Computed values

HgGeN<sub>2</sub> (space group P3m1) / DFT-PBEsol / volume: 13.7 Å³ per atom
CuPt (space group P4/mmm), 3 + 3 superlattice / DFT-PBE / density: 15.51 g/cm³ / mean distance to the nearest neighbour: 2.608 Å / lattice constant a: 2.760 Å / lattice constant c: 10.90 Å / mean distance from Pt to its 12 nearest neighbours: 2.767 Å / mean distance from Cu to its 12 nearest neighbours: 2.633 Å [expt.: CuPt (hongshiite, R-3m): density = 15.63 g/cm³]
TiSi<sub>2</sub>C<sub>3</sub> (space group P6<sub>3</sub>mc) / TPSS / energy of formation: -0.23 eV per atom
PtSe<sub>2</sub>, two-dimensional crystal, two layers, parallel, Se over a deeper Se / DFT-HSE06 / ionization potential: 5.17 eV
CoIr (space group P-6m2), 3 + 3 superlattice / DFT-PBE / net moment: 0.83 μB per atom
Ta<sub>2</sub>NbCN<sub>2</sub> (space group Amm2) / DFT-PBEsol / energy of formation: -1.03 eV per atom
MoWSSe3 (space group P3m1), 1 + 1 superlattice / GW (G0W0@PBE) / calculated band gap: 1.14 eV
InS, two-dimensional crystal, two layers, parallel, S over In / HSE06@PBE / calculated smallest direct gap: 2.121 eV
MgSnO<sub>3</sub> (space group Cm) / DFT-PBEsol / energy of formation: -2.09 eV per atom
CsSnBr<sub>2</sub>Cl (space group P4/mmm) / DFT-PBEsol (remark: doubtful: the gap is so narrow that the bands may be inverted) / hole mass (harmonic mean over directions): 0.031 m_e
rhombohedral ordered In₀.₂₅Ga₀.₂₅Al₀.₅P (space group R3m), periodic 1/1 multilayer / PBEsol0 / calculated band gap: 2.54 eV
Co<sub>3</sub>Ge<sub>2</sub> (space group P-6m2) / DFT-PBEsol / density of states within about 0.4 eV of the Fermi level: 1.063 states/eV per atom / spin polarisation near the Fermi level: -38.82 % / largest spin moment on one atom: 0.780 μB
Cu<sub>6</sub>GaSn (space group P-6m2), 1 + 1 superlattice / WC / volume: 13.0 Å³ per atom
Mo2As2O (space group R-3m) / DFT (LDA) / volume: 19.1 Å³ per atom
WMoSe<sub>4</sub> (space group P-6m2) / r²SCAN+rVV10 / calculated band gap: 0.87 eV [expt.: Mo0.5W0.5Se2 (monolayer, P63/mmc): optical gap = 1.57 eV (monolayer, 300 K, photoluminescence)]
CoNiSSe (space group P-6m2), 2 + 2 superlattice / DFT-PBE / density of states within about 0.4 eV of the Fermi level: 0.874 states/eV per atom / spin polarisation near the Fermi level: -3.52 % / largest spin moment on one atom: 0.218 μB